DFT results

| Crystal | Space group | System | Functional | Remark | Result | experiment |
|---|---|---|---|---|---|---|
| GaAl2P3 | P3m1, no. 156 | - | DFT (PBE) | - | calculated Eg^dir 1.991 eV | - |
| SnZrSi2O8 | P3m1, no. 156 | - | rigid-ion Morse (force field) | - | average volume per atom 23.1 Å³ per atom | - |
| HfMoCN | P3m1, no. 156 | biaxially strained by -1.5% in the (0001) plane | DFT (PBEsol) | - | unit-cell parameter a 2.951 angstrom; unit cell dimension c 5.557 angstrom; density 11.90 g cm⁻³; mean nearest-neighbour distance 2.167 angstrom; min. Mo–1NN distance 2.129 angstrom; first-shell Mo bond distance (max.) 2.162 angstrom | - |
| Cu2O | Pn-3m | +1.5% uniaxial strain along [111] | LAK | - | calculated band gap 0.92 eV | unstrained Cu2O (cuprite, Pn-3m): band gap = 2.06 eV |
| Sc2GaY2N5 | I4/mmm, no. 139 | +1% strain along [100], no Poisson relaxation | DFT (PBEsol) | - | mean nearest-neighbour distance 2.159 angstrom; min. Ga–1NN distance 2.030 angstrom; first-shell Ga bond distance (max.) 2.030 angstrom | - |
| MgSb2 | I4/mmm, no. 139 | - | DFT (PBEsol) | - | mean density of states in a window of roughly ±0.4 eV centred on EF 0.504 states/eV per atom; ΔE (vs. P21/m phase) 49.38 meV per atom | - |
| ordered Sr0.5Ca0.5F2 | R-3m, no. 166 | - | PBE+SOC | - | calculated band gap 7.07 eV | - |
| MgSnZn4O6 | P3m1 | - | MACE-MPA-0 (machine-learned potential) | - | formation energy from the elements -1.66 eV atom⁻¹ | - |
| ordered Sc0.8Al0.2N | R-3m, no. 166 | - | PW91 | doubtful: the gap is so narrow that the bands may be inverted | me* 0.27 m₀ | - |
| ordered Ta0.25Nb0.75N | R-3m, no. 166 | - | DFT (PBEsol) | - | average volume per atom 10.5 Å³ per atom | - |
| ordered MgS0.25Te0.75 | P-4m2, no. 115 | under biaxial strain of +1.5% in the (001) plane, other dimensions fixed | HSE06@PBE | - | calculated Eg^dir 2.792 eV | - |
| KMnSb | P4/nmm | - | r²SCAN+rVV10 | - | average volume per atom 29.0 Å³ per atom | volume = 29.00 Å³/atom (diffraction) |
| anti-Ruddlesden-Popper Ca4Sb2O | I4/mmm, no. 139 | biaxially strained by +0.8% in the (001) plane | GLLB-SC | - | calculated band gap 2.07 eV | - |
| ordered WS0.25Se1.75 | Pm, no. 6 | biaxially strained by +1% in the (001) plane | PBE+D3(BJ) | - | calculated Eg^dir 1.143 eV | - |
| LaMn2Ge2 | I4/mmm | - | AM05 | - | total magnetic moment per atom 0.76 μB/atom | saturation moment per atom = 0.624 μB (single crystal, 10 K, SQUID magnetometry) |
| anatase-type ZrO2 | - | -2.25% strain along [001], no Poisson relaxation | DFT (PBEsol) | - | strain energy 5.439 meV per atom; tension-positive uniaxial stress -5.063 GPa | - |
| ZrC | F-43m, no. 216 | cell parameters taken from SnC | WC | - | compression modulus 153 GPa | unstrained ZrC (NaCl type (B1), Fm-3m): bulk modulus = 214.2 GPa (298 K, sample density 6.118 g/cm3) |
| SnSi2O6 | C222 | - | HSE06 hybrid DFT | - | calculated Eg^dir 5.115 eV | - |
| FeTeSe | Pmn21 | - | PET-OMat-S (machine-learned potential) | - | compression modulus 115 GPa | - |
| SrPd2As2 | I4/mmm | - | DFT (PBE) | - | density 7.319 g cm⁻³; mean nearest-neighbour distance 2.735 angstrom; unit-cell parameter a 4.441 angstrom; unit cell dimension c 10.36 angstrom; mean distance between the palladium site and the 4 closest atoms 2.570 angstrom | a = 4.376, c = 10.167 Å (ThCr2Si2-type, collapsed tetragonal, powder XRD) |
| CdI2-type PtSe2 | - | biaxially strained by -3% in the (0001) plane | PBE+D3(BJ) | - | mean density of states in a window of roughly ±0.2 eV centred on EF 0.236 states/eV per atom; mean Fermi speed 4.330 10⁵ m/s; strain energy 21.97 meV per atom; average in-plane stress (tensile positive) -5.881 GPa | - |
| ordered AlAs0.5P0.5 | R3m, no. 160 | - | DFT (PBE) | - | density 2.994 g cm⁻³; mean nearest-neighbour distance 2.410 angstrom; unit-cell parameter a 3.972 angstrom; unit cell dimension c 19.47 angstrom; mean distance between the phosphorus site and the 4 closest atoms 2.407 angstrom | - |
| BeSO4 | I-4 | -3% uniaxial strain along [110] | MACE-MPA-0 (machine-learned potential) | - | strain energy 1.667 meV per atom; tension-positive uniaxial stress -1.377 GPa | - |
| alpha-Si3N4 | P31c | -2% biaxial strain in the (0001) plane | PET-OMat-S (machine-learned potential) | - | strain energy 12.68 meV per atom; average in-plane stress (tensile positive) -9.646 GPa | - |